DFT results

Crystal	Symmetry	System	Functional	Remark	Result	measured
cubic double perovskite Sr$_{2}$ZnWO$_{6}$	-	at p = 2 GPa	PET-OMat-S (machine-learned potential)	without LO-TO splitting	ω$_{max}$(Γ) 843 cm^-1	Sr2ZnWO6 (P21/c) at ambient pressure: highest zone-centre phonon 855 cm⁻¹ (powder, Raman)
3R-MoTe$_{2}$	-	-	rVV10	-	cell parameter a 3.610 Å; c-axis lattice parameter 21.35 Å; theoretical density 7.259 g/cm3; mean NN distance 2.770 Å	MoTe2 (P63/mmc): density 7.7 g/cm³
1T-TaTe2	P-3m1	-	PET-OMAD-S (machine-learned potential)	doubtful: it includes the strain energy of another functional's geometry	relative energy vs. the C2/m polymorph 44.26 meV per atom	-
Nb4AsP3	C2	-	GGA-PBE	-	cell parameter a 4.776 Å; lattice constant b 11.50 Å; c-axis lattice parameter 4.776 Å; theoretical density 6.830 g/cm3; mean NN distance 2.548 Å; interaxial angle β in the conventional cell 90.45 deg	-
half-Heusler LuPtBi	-	-	LDA+U	-	electronic DOS in a window of about ±0.2 eV centered on the Fermi energy 0.060 states/eV per atom	-
L12 Ni3Pt	Pm-3m	-	PET-OMat-S (machine-learned potential)	-	aggregate compressional wave velocity V$_{P}$ 5.057 km/s; isotropic aggregate V$_{S}$ 2.645 km/s; Θ$_{D}$ (elastic) 383.6 K	-
Cd$_{3}$SSe$_{2}$	Cm	uniaxial strain ε = -1% along [001]	vdW-DF-C09	-	effective mass of electrons 0.08 mₑ	-
SnSi$_{5}$Ge$_{6}$	C2	-	r²SCAN	-	theoretical direct gap E$_{g}$,dir 0.784 eV	-